DFT results

Measurements on BaB6 (Pm-3m) find a work function of 3.45 eV (Richardson constant 16 A/cm2K2). Calculations on a (211)-oriented cubic BaB6 surface (Pm-3m) with r2SCAN yield a work function of 3.4 eV.
With r2SCAN, we obtain for beryllium in an interstitial position in α-MgPd3 (I4/mmm) a binding energy (BE) of one additional Be atom of 0.89 eV, an effective volume of one added beryllium atom of 12.4 Å^3 and a change in total cell magnetisation on addition of one beryllium atom of 0.00 Bohr magnetons.
With r2SCAN, we obtain for orthorhombic AgCr7N16 (Amm2) a net spin moment of 0.1 Bohr magnetons per atom.
In the lab, MgWO4 (P2/c) shows a bulk modulus of 144 GPa (single crystal, high-pressure single-crystal diffraction of Macavei and Schulz). Calculations on wolframite-type MgWO4 (P2/c) with r2SCAN+U yield a K0 of 150 GPa.
Calculations on monoclinic LiPr2NbO6 (P21/c) with r2SCAN yield a mean atomic volume of 13 A^3/atom.
With r2SCAN+rVV10, we obtain for the (110) surface of RuO4 (P-43n) an E_surf of 0.2 J/m².
Calculations on triclinic Ag4Ta7NbF48 (P1) with HSE06 yield a calculated electronic band gap of 3.2 eV.
Calculations on PtTe2 (P-3m1) with r2SCAN+rVV10 yield an energy cost of exfoliation per unit area (ΔE_exf) of 25.7 meV/Å^2 and an exfoliation energy per unit area without the van der Waals term of 6.18 meV/Å^2.
With r2SCAN, we obtain for tetragonal Hf2NbPb (P4/mmm) a mean atomic volume of 21 A^3/atom.
Calculations on Nb2W3 (I4/mmm) with r2SCAN yield a H2O adsorption energy (r2SCAN) of -0.75 eV, a NH3 adsorption energy (r2SCAN) of -1.05 eV and a ΔEad(H2O) − ΔEad(NH3) from DFT with r²SCAN of 0.307 eV.
Calculations on interstitial F in Nb2O3 (C2/c) with r2SCAN yield an effective volume of one added fluorine atom of 10.0 Å^3 and a change in total cell magnetisation on addition of one fluorine atom of 0.00 Bohr magnetons.
With r2SCAN, we obtain for trigonal TiV3C2As2 (P3m1) a net spin moment of 0.0 Bohr magnetons per atom.
With HSE06, we obtain for monoclinic Ba2LaTaO6 (C2/m) a calculated electronic band gap of 5.1 eV.
With r2SCAN, we obtain for wolframite-type ScNbO4 (P2/c) a theoretical density of 4.80 g/cc, an energy relative to competing phases of -54 meV/atom and a cohesive energy of 7.00 eV atom⁻¹.
Calculations on Mg4PdIn8Sn3As16 (I-4m2) with r2SCAN yield a theoretical density of 5.03 g/cc, an energy relative to competing phases of 81 meV/atom, a cohesive energy of 3.02 eV atom⁻¹ and a DOS at EF of 0.12 per eV per atom.
Calculations on rhombohedral Ba3Tc2O8 (R-3m) with r2SCAN yield a mean atomic volume of 17 A^3/atom.
Calculations on MnPdSb6 (C2/m) with r2SCAN yield a net spin moment of 0.0 Bohr magnetons per atom.
Experiment gives BaMnO3 (P63/mmc) an ordered moment of 1.31 μB (for Mn, 1.7 K, neutron powder diffraction). Calculations on 2H-BaMnO3 (P63/mmc) with r2SCAN+U yield a largest atomic magnetic moment of 2.54 Bohr magnetons, a Js of 0.00 T and a min(E_non-FM) − EFM of -106 meV per magnetic atom.
With r2SCAN, we obtain for a (110)-oriented orthorhombic Mn5Ir surface (Cmmm) a work function of 3.7 eV.
Calculations on Ho2Ti2O7 pyrochlore with PBE0 yield an electronic contribution to the dielectric constant of 4.87, a lowest optical phonon frequency at Γ of 12 cm-1 and a highest Γ-point phonon frequency including LO–TO splitting of 807 cm-1.
Calculations on monoclinic Mn13Fe2 (C2/m) with r2SCAN (remark: the magnetic order is undecided) yield a largest atomic magnetic moment of 3.67 Bohr magnetons, a Js of 0.00 T, an unsigned degree of spin polarisation at EF of 0.00 % and a min(E_non-FM) − EFM of -217 meV per magnetic atom.
With r2SCAN+rVV10, we obtain for the (10-10) surface of Na2GeTeO6 (P-31c) an E_vac − E_VBM (semilocal DFT) of 7.07 eV and an electron affinity (semilocal DFT) of 3.05 eV.
Calculations on NaMoN2 (Pbca) with r2SCAN yield a K0 of 56 GPa.
With r2SCAN, we obtain for tetragonal Mg2OSe (I-42d) a theoretical density of 3.39 g/cc, an energy relative to competing phases of 176 meV/atom and a cohesive energy of 4.24 eV atom⁻¹.